We ran r²SCAN on beta-Al2TiO5 [Cmcm] (+2.4% uniaxial strain along [010]) and found that its lattice parameter along the a axis is 3.562 Å, its b-axis length is 9.571 Å, its c lattice constant is 9.650 Å, its crystal density is 3.671 g/cm³, its nearest-neighbor distance averaged over all atoms is 1.857 Å and its d_min(O–first shell) is 1.842 Å. When Al2TiO5 (pseudobrookite, Cmcm) is measured, a = 3.6 Å (Cmcm setting, single-crystal X-ray diffraction, on the paper's own axes). When unstrained Al2TiO5 (orthorhombic, Cmcm) is measured, the density is 3.67 g/cm³ (298 K).
We ran r²SCAN on Pt2Au3 [#166] (+1% biaxial strain in the (0001) plane) and found that its lattice parameter along the a axis is 2.869 Å, its c lattice constant is 35.04 Å, its crystal density is 19.57 g/cm³, its nearest-neighbor distance averaged over all atoms is 2.852 Å, its d_min(Au–first shell) is 2.849 Å and its distance from Au to its farthest first-shell neighbor is 2.908 Å.
When CsYHgBr6 [#149] (at 3 GPa) is calculated with r²SCAN, the lattice parameter along the a axis is 7.236 Å, the c lattice constant is 6.833 Å, the crystal density is 4.833 g/cm³, the nearest-neighbor distance averaged over all atoms is 2.839 Å, the d_min(Y–first shell) is 2.769 Å and the distance from Y to its farthest first-shell neighbor is 2.769 Å.
When Ga3BN2As2 [#8] is calculated with r²SCAN, the lattice parameter along the a axis is 12.78 Å, the b-axis length is 3.449 Å, the c lattice constant is 5.962 Å, the crystal density is 5.660 g/cm³, the nearest-neighbor distance averaged over all atoms is 1.910 Å and the β (conventional cell) is 117.4 deg.
We ran GGA-PBEsol on Au2MgSiTe4 [#82] and found that its lattice parameter along the a axis is 6.199 Å, its c lattice constant is 12.45 Å, its crystal density is 6.642 g/cm³ and its nearest-neighbor distance averaged over all atoms is 2.623 Å.
When TeSe2 [#5] (at 4 GPa) is calculated with r²SCAN+D3(BJ) (remark: doubtful: two programs disagree under rev-vdW-DF2), the lattice parameter along the a axis is 7.011 Å, the d_min(Te–first shell) is 2.639 Å and the distance from Te to its farthest first-shell neighbor is 2.639 Å.
We ran HSE06 on BaCaAsF [#129] and found that its lattice parameter along the a axis is 4.747 Å, its c lattice constant is 9.590 Å, its crystal density is 4.169 g/cm³ and its nearest-neighbor distance averaged over all atoms is 2.805 Å.
When RbTl2NbSe4 [#121] (at 2 GPa) is calculated with HSE06, the lattice parameter along the a axis is 7.779 Å, the c lattice constant is 8.099 Å, the crystal density is 6.119 g/cm³, the nearest-neighbor distance averaged over all atoms is 2.704 Å, the d_min(Rb–first shell) is 3.391 Å and the distance from Rb to its farthest first-shell neighbor is 4.050 Å.
When GaAlBAs3 [Imm2] is calculated with r²SCAN, the lattice parameter along the a axis is 3.766 Å, the b-axis length is 3.782 Å, the c lattice constant is 16.52 Å, the crystal density is 4.688 g/cm³ and the nearest-neighbor distance averaged over all atoms is 2.301 Å.
We ran HSE06+D3 on 2H-SnS2 [P-3m1] and found that its lattice parameter along the a axis is 3.648 Å, its c lattice constant is 6.074 Å, its crystal density is 4.336 g/cm³, its nearest-neighbor distance averaged over all atoms is 2.557 Å, its d_min(Sn–first shell) is 2.557 Å and its distance from Sn to its farthest first-shell neighbor is 2.557 Å. Experimentally, it has a = 3.649, c = 5.902 Å (CdI2 type, single crystal, X-ray diffraction) and a density of 4.5 g/cm³ (berndtite, synthetic).
We ran r²SCAN on In4NPAs2 [#160] and found that its lattice parameter along the a axis is 4.090 Å, its c lattice constant is 40.38 Å, its crystal density is 5.571 g/cm³, its nearest-neighbor distance averaged over all atoms is 2.441 Å, its d_min(P–first shell) is 2.524 Å and its distance from P to its farthest first-shell neighbor is 2.562 Å.
When pyrochlore Lu2V2O7 [Fd-3m] (at 6 GPa) is calculated with r²SCAN, the lattice parameter along the a axis is 9.814 Å, the crystal density is 7.925 g/cm³, the nearest-neighbor distance averaged over all atoms is 1.972 Å, the d_min(Lu–first shell) is 2.125 Å, the distance from Lu to its farthest first-shell neighbor is 2.125 Å and the volumetric strain is -2.560 %. As measured, Lu2V2O7 (Fd-3m) at ambient pressure has a = 9.94 Å (powder XRD).